BaSrB2S5 (P1)
functional: DFT (PBEsol)
hole mass (harmonic mean over directions): 0.994 m_e
shear modulus (Hill average): 8.49 GPa
Young's modulus (Hill average): 22.34 GPa
highest zone-centre vibration of the computed cell: 919.4 cm⁻¹
energy of mixing from Sr2B2S5 and Ba2B2S5 in the P1 structure: 15.45 meV/atom
Poisson's ratio (Hill average): 0.315

SrZnSi (P6_3/mmc), lattice parameters set to BaZnSi values
functional: MACE-MPA-0 (machine-learned potential)
lowest optical phonon at the zone centre (negative if imaginary): 66.02 cm⁻¹

IrPt5Ni3 (P31m)
functional: r2SCAN+rVV10
magnetic moment: 0.61 μB/atom

PbO2 (C2/m)
functional: DFT (PBEsol)
volume: 14.8 Å³/atom
experimental value: PbO2 (P42/mnm): volume 13.87 Å³/atom (diffraction)

MgP2 (Pna2_1)
functional: DFT (LDA)
remark: doubtful: it includes the strain energy of another functional's geometry
formation energy: -0.37 eV/atom

PbAt2 (P6_3mc), uniaxially strained by +1.2% along [11-20]
functional: rVV10
energy relative to the unstrained cell: 0.329 meV/atom
uniaxial stress, positive in tension: 0.192 GPa

K2Mg2AsP (P2_1/m), m/n superlattice, m = 2, n = 2
functional: PET-OMAD-S (machine-learned potential)
shear modulus (Hill average): 19.18 GPa
Young's modulus (Hill average): 47.00 GPa
Poisson's ratio (Hill average): 0.225
longitudinal speed of sound in a polycrystal: 4.621 km/s
transverse speed of sound in a polycrystal: 2.752 km/s
elastic Debye temperature: 308.4 K

blue gold (AuIn2), uniaxially strained by +1.5% along [110]
functional: PBEsol+SOC
density of states within about 0.2 eV of the Fermi level: 0.352 states/eV per atom
mean Fermi velocity: 11.05 10⁵ m/s

MgLaSn (P6_3/mmc)
functional: PBEsol+SOC
density of states within about 0.2 eV of the Fermi level: 0.641 states/eV per atom

La3Y2Ta2O12 (Cm)
functional: DFT (PBEsol)
shear modulus (Hill average): 61.55 GPa
Young's modulus (Hill average): 162.3 GPa
highest zone-centre vibration of the computed cell: 729.7 cm⁻¹
energy of mixing from La5Ta2O12 and Y5Ta2O12 in the C2/m structure: 24.32 meV/atom
Poisson's ratio (Hill average): 0.318
longitudinal speed of sound in a polycrystal: 5.751 km/s

RbMgBi (P4/nmm), -0.75% biaxial strain in the (110) plane
functional: B1WC
remark: without LO-TO splitting
highest zone-center phonon: 250 cm-1

MgZn3STe3 (Amm2)
functional: hybrid DFT (HSE06)
theoretical smallest direct gap: 1.408 eV

Zn2Sn2AsBi3 (C2)
functional: hybrid DFT (HSE06)
volume: 32.2 Å³/atom

Zn3Hg3SeTe5 (Pmm2)
functional: PET-OMat-S+D3(BJ) (machine-learned potential)
formation energy: -0.25 eV/atom

LiO2Cl (Cmcm), at 2 GPa
functional: rev-vdW-DF2
remark: doubtful: the differences between the cells may be largely numerical noise or rounding; without LO-TO splitting
highest zone-center phonon: 758 cm-1

Mg2MoPt3 (P4/mmm)
functional: MACE-MPA-0 (machine-learned potential)
bulk modulus: 168 GPa

AgZn2InSe4 (I-42m), (001) biaxial strain, ε = -1.5%
functional: DFT (PBEsol)
energy relative to the unstrained cell: 2.057 meV/atom
mean in-plane stress, positive in tension: -0.900 GPa

Y2Ni2Te (P-6m2), -1% biaxial strain in the (0001) plane
functional: DFT (PBEsol)
lowest optical phonon at the zone centre (negative if imaginary): 89.34 cm⁻¹

Fr2KBiH2F4 (I4/mmm)
functional: PET-MAD-S 1.6 (machine-learned potential)
remark: without LO-TO splitting
highest zone-center phonon: 1270 cm-1

chalcopyrite CdGeP2, uniaxially strained by -1% along [001]
functional: optB88-vdW
remark: without LO-TO splitting
highest zone-center phonon: 356 cm-1

chalcopyrite-type ZnSnP2, at 1 GPa
functional: DFT (r2SCAN)
volume: 22.3 Å³/atom

IrAl (P3m1)
functional: DFT (PBEsol)
resistivity times mean free path, ρλ (along c): 16.71 10⁻¹⁶ Ω m²

ZrTiSi4 (Amm2)
functional: LAK
volume: 15.7 Å³/atom

beta-Si3N4, (0001) biaxial strain, ε = +0.5%
functional: DFT (LDA)
energy relative to the unstrained cell: 0.901 meV/atom
mean in-plane stress, positive in tension: 2.806 GPa

Ba3Sr3AsP2Br3 (Cm)
functional: DFT (PBEsol)
theoretical band gap: 1.24 eV

Ba2Bi2O5 (Ima2)
functional: MACE-MPA-0 (machine-learned potential)
volume: 20.3 Å³/atom

CdZnS2 (P-4m2), at 0.5 GPa
functional: DFT (r2SCAN)
lattice constant a: 3.946 Å
lattice constant c: 5.699 Å
density: 4.527 g/cm³
mean distance to the nearest neighbour: 2.393 Å
shortest distance from S to its first shell of neighbours: 2.348 Å
longest distance from S to its first shell of neighbours: 2.525 Å

CaOF (C2/m)
functional: DD-r2SCANH
theoretical smallest direct gap: 8.615 eV

HfRuIr6 (P4/mmm)
functional: MACE-MPA-0 (machine-learned potential)
volume: 15.0 Å³/atom

Hg4SeTe3 (P3m1)
functional: r2SCAN+D3(BJ)
volume: 33.4 Å³/atom

Pb2AlNbO6 (Fm-3m)
functional: mBJ
electron effective mass: 1.59 m_e

BaAg2GeS4 (I222)
functional: v2-sregTM
theoretical band gap: 0.90 eV
experimental value: BaAg2GeS4 (tetragonal, I-42m): band gap 2.02 eV